TiNbSe4 (space group Cmmm)
functional: rev-vdW-DF2
calculated E_gap: 0.0 eV

alpha-CsCl, -0.75% isotropic strain within the (111) plane
functional: GW (G₀W₀@PBE)
calculated E_gap: 7.9 eV
measured: unstrained CsCl (Pm-3m): band gap 8.3 eV